Computed values

Crystal  Space group  System  Method  Remark  Result  experiment
In$_2$NP  P3m1  under biaxial strain of +0.75% in the (0001) plane  DFT-r2SCAN  -  lattice parameter a 3.881 angstrom; lattice parameter c 12.57 angstrom; calculated density 5.560 g/cm^3; mean NN distance 2.297 angstrom; d$_{min}$(N–first shell) 2.152 angstrom; distance from nitrogen to the furthest atom in its first coordination sphere 2.303 angstrom  -
Pb4SeTe3  Cmmm  -  DFT-r2SCAN  -  lattice parameter a 9.117 angstrom; b-axis lattice constant 12.89 angstrom; lattice parameter c 4.560 angstrom; calculated density 7.995 g/cm^3; mean NN distance 3.188 angstrom  -
monoclinic Ga$_2$O$_3$  -  -  DFT-r2SCAN  -  lattice parameter a 12.28 angstrom; b-axis lattice constant 3.048 angstrom; lattice parameter c 5.828 angstrom; calculated density 5.877 g/cm^3; mean NN distance 1.868 angstrom; cell angle beta (conventional cell) 103.8 degrees  a = 4.982, c = 13.433 Å (298 K, on the paper's own axes), density 5.88 g/cm³ (β, X-ray density)
SnSiO$_4$  I-4  P = 5 GPa  DFT-r2SCAN  -  lattice parameter a 4.408 angstrom; lattice parameter c 8.496 angstrom; calculated density 4.240 g/cm^3; mean NN distance 1.677 angstrom; d$_{min}$(Si–first shell) 1.624 angstrom; distance from silicon to the furthest atom in its first coordination sphere 1.624 angstrom  -
Mg$_2$CdHgZn$_2$Te$_6$  P2  under biaxial strain of -2.4% in the (001) plane  DFT-HSE06  -  lattice parameter a 4.440 angstrom; b-axis lattice constant 9.942 angstrom; lattice parameter c 7.703 angstrom; calculated density 6.144 g/cm^3; mean NN distance 2.747 angstrom; d$_{min}$(Mg–first shell) 2.776 angstrom  -
Rb$_2$Sb$_2$STe$_2$Se  P1  -  DFT-r2SCAN  -  lattice parameter a 6.780 angstrom; b-axis lattice constant 7.012 angstrom; lattice parameter c 7.390 angstrom; calculated density 4.084 g/cm^3; mean NN distance 2.817 angstrom  -
S  Cmme  -  HSE06+D3  -  lattice parameter a 3.849 angstrom; b-axis lattice constant 10.13 angstrom; lattice parameter c 5.374 angstrom; calculated density 2.033 g/cm^3; mean NN distance 1.860 angstrom; d$_{min}$(S–first shell) 1.860 angstrom  S (rhombic α, Fddd): density 2.07 g/cm³ (293 K)
Cu3AgCl4  I-42m  -0.8% biaxial strain in the (001) plane  DFT-HSE06  -  lattice parameter a 5.567 angstrom; lattice parameter c 11.25 angstrom; calculated density 4.194 g/cm^3; mean NN distance 2.392 angstrom; d$_{min}$(Cu–first shell) 2.360 angstrom; distance from copper to the furthest atom in its first coordination sphere 2.367 angstrom  -
BaAg$_2$VS$_4$  I222  -  DFT-r2SCAN  -  lattice parameter a 6.602 angstrom; b-axis lattice constant 7.078 angstrom; lattice parameter c 8.085 angstrom; calculated density 4.679 g/cm^3; mean NN distance 2.420 angstrom; average nearest-neighbor distance around Ag (CN = 5) 2.714 angstrom  -
SnGe$_5$N$_8$  F-43m  -  DFT-r2SCAN  -  lattice parameter a 8.371 angstrom; calculated density 6.726 g/cm^3; mean NN distance 1.962 angstrom; d$_{min}$(Sn–first shell) 2.018 angstrom; distance from tin to the furthest atom in its first coordination sphere 2.018 angstrom  -
Ba$_2$SrCl$_6$  P-62m  -  DFT-r2SCAN  -  lattice parameter a 8.041 angstrom; lattice parameter c 4.486 angstrom; calculated density 3.801 g/cm^3; mean NN distance 3.109 angstrom  -
TiSnSe$_4$  C2/m  -  rVV10  -  lattice parameter a 13.62 angstrom; b-axis lattice constant 3.734 angstrom; lattice parameter c 6.776 angstrom; calculated density 5.345 g/cm^3; mean NN distance 2.639 angstrom; cell angle beta (conventional cell) 119.5 degrees  -
Ag$_2$CdSnSTe$_3$  Cm  uniaxial strain ∥ [010]: -3%  DFT-r2SCAN  -  lattice parameter a 8.784 angstrom; b-axis lattice constant 8.701 angstrom; lattice parameter c 7.796 angstrom; calculated density 5.767 g/cm^3; mean NN distance 2.613 angstrom; d$_{min}$(S–first shell) 2.466 angstrom  -
BaPtZnIn  R3m  uniaxial strain ∥ [0001]: -0.75%  DFT-r2SCAN  -  lattice parameter a 4.514 angstrom; lattice parameter c 18.05 angstrom; calculated density 8.019 g/cm^3; mean NN distance 2.880 angstrom; d$_{min}$(Pt–first shell) 2.606 angstrom; distance from platinum to the furthest atom in its first coordination sphere 2.822 angstrom  -
rock-salt YN  Fm-3m  -  DFT-HSE06  -  lattice parameter a 4.882 angstrom; calculated density 5.876 g/cm^3; mean NN distance 2.441 angstrom; d$_{min}$(Y–first shell) 2.441 angstrom; distance from yttrium to the furthest atom in its first coordination sphere 2.441 angstrom  a = 4.877 Å (NaCl type, 296 K), density 5.887 g/cm³ (X-ray)
SrGeTeO$_6$  P312  -  DFT-r2SCAN  -  lattice parameter a 5.079 angstrom; lattice parameter c 5.440 angstrom; calculated density 5.244 g/cm^3; mean NN distance 1.977 angstrom  a = 5.066, c = 5.404 Å (diffraction)
Ti2Ru3Al  P4/mmm  -  DFT-PBEsol  -  lattice parameter a 3.032 angstrom; lattice parameter c 9.019 angstrom; calculated density 8.532 g/cm^3; mean NN distance 2.607 angstrom  -
NaTaOCl$_4$  C2  under biaxial strain of -0.8% in the (100) plane  rVV10  -  lattice parameter a 12.40 angstrom; b-axis lattice constant 3.849 angstrom; lattice parameter c 6.815 angstrom; calculated density 3.849 g/cm^3; mean NN distance 2.362 angstrom; d$_{min}$(O–first shell) 1.923 angstrom  -
HfZrMn4  F-43m  -  DFT-PBEsol  -  lattice parameter a 6.905 angstrom; calculated density 9.874 g/cm^3; mean NN distance 2.580 angstrom; d$_{min}$(Zr–first shell) 2.863 angstrom; distance from zirconium to the furthest atom in its first coordination sphere 2.990 angstrom  -
ZrSi2  Cmcm  +3% uniaxial strain along [100]  DFT-r2SCAN  -  lattice parameter a 3.799 angstrom; b-axis lattice constant 14.73 angstrom; lattice parameter c 3.643 angstrom; calculated density 4.803 g/cm^3; mean NN distance 2.590 angstrom; d$_{min}$(Si–first shell) 2.396 angstrom  ZrSi2 (Cmcm): a = 3.706, b = 14.735, c = 3.672 Å (diffraction, on the paper's own axes); unstrained ZrSi2 (orthorhombic, Cmcm): density 4860 kg/m³
La$_2$Ni$_2$AsP  Amm2  -  DFT-r2SCAN  -  lattice parameter a 8.260 angstrom; b-axis lattice constant 4.085 angstrom; lattice parameter c 7.064 angstrom; calculated density 6.983 g/cm^3; mean NN distance 2.603 angstrom; average nearest-neighbor distance around P (CN = 3) 2.356 angstrom  -
beta-AgAlO$_2$  -  -  DFT-r2SCAN  -  lattice parameter a 5.393 angstrom; b-axis lattice constant 6.970 angstrom; lattice parameter c 5.418 angstrom; calculated density 5.441 g/cm^3; mean NN distance 1.904 angstrom; d$_{min}$(Ag–first shell) 2.345 angstrom  a = 5.431, b = 6.98, c = 5.375 Å (diffraction, on the paper's own axes)
TiSnPtS$_6$  R3  P = 4 GPa  r2SCAN+D3(BJ)  -  lattice parameter a 6.056 angstrom; lattice parameter c 16.10 angstrom; calculated density 5.397 g/cm^3; mean NN distance 2.402 angstrom; d$_{min}$(S–first shell) 2.383 angstrom; distance from sulfur to the furthest atom in its first coordination sphere 2.545 angstrom  -
Zr$_5$Mo  C2/m  under biaxial strain of +1.2% in the (001) plane  DFT-r2SCAN  -  lattice parameter a 11.23 angstrom; b-axis lattice constant 3.454 angstrom; lattice parameter c 7.299 angstrom; calculated density 6.912 g/cm^3; mean NN distance 2.894 angstrom; d$_{min}$(Zr–first shell) 2.814 angstrom  -
Pt2AgAu5  I4/mmm  -3% uniaxial strain along [110]  DFT-r2SCAN  -  lattice parameter a 5.741 angstrom; lattice parameter c 8.173 angstrom; calculated density 18.30 g/cm^3; mean NN distance 2.849 angstrom; d$_{min}$(Ag–first shell) 2.849 angstrom; distance from silver to the furthest atom in its first coordination sphere 2.911 angstrom  -
bcc SF$_6$  Im-3m  P = 2 GPa  HSE06+D3  doubtful: two programs disagree under rVV10  lattice parameter a 5.561 angstrom; relative volume variation -10.74 %  SF6 (Im-3m) at ambient pressure: a = 5.89 Å (190 K, neutron powder diffraction)
trigonal BaSi$_2$  -  under biaxial strain of +0.75% in the (0001) plane  DFT-r2SCAN  -  lattice parameter a 4.087 angstrom; lattice parameter c 5.349 angstrom; calculated density 4.153 g/cm^3; mean NN distance 2.743 angstrom; d$_{min}$(Ba–first shell) 3.320 angstrom; distance from barium to the furthest atom in its first coordination sphere 3.320 angstrom  BaSi2 (high-pressure form, EuGe2 type, P-3m1): density 4.26 g/cm³; unstrained BaSi2 (P-3m1): a = 4.061, c = 5.293 Å (polycrystal, powder XRD)
CsCo$_2$P$_2$  I4/mmm  -  DFT-r2SCAN  -  lattice parameter a 3.669 angstrom; lattice parameter c 14.60 angstrom; calculated density 5.285 g/cm^3; mean NN distance 2.462 angstrom; d$_{min}$(P–first shell) 2.182 angstrom; distance from phosphorus to the furthest atom in its first coordination sphere 2.182 angstrom  -
In$_2$Ga$_2$PAs$_3$  R3m  -  DFT-r2SCAN  -  lattice parameter a 4.123 angstrom; lattice parameter c 40.66 angstrom; calculated density 5.200 g/cm^3; mean NN distance 2.487 angstrom; d$_{min}$(In–first shell) 2.558 angstrom; distance from indium to the furthest atom in its first coordination sphere 2.639 angstrom  -
fcc Au  -  under biaxial strain of -3% in the (111) plane  DFT-r2SCAN  -  lattice parameter a 4.105 angstrom; calculated density 18.98 g/cm^3; mean NN distance 2.828 angstrom; d$_{min}$(Au–first shell) 2.828 angstrom; distance from gold to the furthest atom in its first coordination sphere 2.975 angstrom; strain perpendicular to the (111) plane 4.489 %  unstrained Au (Fm-3m): density 19.3 g/cm³ (pure); unstrained Au (fcc, Fm-3m): a = 4.079 Å (298 K, X-ray diffraction)
Zr$_3$C$_2$  P-3m1  -  DFT-r2SCAN  -  lattice parameter a 3.349 angstrom; lattice parameter c 8.100 angstrom; calculated density 6.285 g/cm^3; mean NN distance 2.285 angstrom; d$_{min}$(C–first shell) 2.258 angstrom; distance from carbon to the furthest atom in its first coordination sphere 2.393 angstrom  -
InGa$_3$P$_3$Sb  P3m1  under biaxial strain of -1.6% in the (11-20) plane  DFT-r2SCAN  -  lattice parameter a 4.009 angstrom; lattice parameter c 13.15 angstrom; calculated density 4.820 g/cm^3; mean NN distance 2.405 angstrom; d$_{min}$(Ga–first shell) 2.322 angstrom; distance from gallium to the furthest atom in its first coordination sphere 2.623 angstrom  -